Computed values

At the DFT (PBEsol) level, the Ag-Nb-Mo-Al compound AgNbMoAl in No. 99 shows an elastic constant C13 of 110.3 GPa, an elastic constant C33 of 215.8 GPa, an elastic constant C44 of 56.84 GPa, a Drude plasma energy (mean over directions) of 4.091 eV, a Drude plasma energy (in the basal plane) of 4.558 eV and a Drude plasma energy (along c) of 2.943 eV.
According to DFT (PBEsol), the Li-Ta-Ir-Al compound LiTaIrAl in No. 216 ((001) plane strained biaxially by +1.5%) has a volume of 14 Å³/atom.
According to PET-MAD-S 1.6 (machine-learned potential), the Zr-Pt compound Zr$_5$Pt$_3$ in No. 115 has an elastic constant C44 of 18.72 GPa, a Poisson's ratio (Hill average) of 0.380, a longitudinal speed of sound in a polycrystal of 3.945 km/s, a transverse speed of sound in a polycrystal of 1.738 km/s and an elastic Debye temperature of 218.2 K. When Zr5Pt3 (P63/mcm) is measured, the Debye temperature is 190 K (from the heat capacity, on a polycrystal).
At the DFT (PBEsol) level, B3 BeS shows a shear modulus (Hill average) of 66.08 GPa, a Young's modulus (Hill average) of 161.5 GPa, an elastic constant C11 of 159.8 GPa, an elastic constant C12 of 65.48 GPa and an elastic constant C44 of 82.81 GPa.
At the DFT (r2SCAN) level, LiIn$_2$SbS$_2$ in No. 119 shows an electron effective mass of 0.08 m_e.
According to DFT (r2SCAN), wolframite-type ScTaO$_4$ in No. 13 (uniaxial [100] strain of +2%) has a lowest optical phonon at the zone centre (negative if imaginary) of 114.4 cm⁻¹, a mean electronic relative permittivity of 4.668 and a long-wavelength refractive index (mean over directions) of 2.160.
According to r2SCAN+rVV10, Zn$_6$MgS$_6$Se in No. 160 has a formation energy of -1.1 eV/atom.
According to PBEsol+SOC, the V-Mo compound VMo$_3$ in No. 71 has a density of states within about 0.4 eV of the Fermi level of 0.567 states/eV per atom.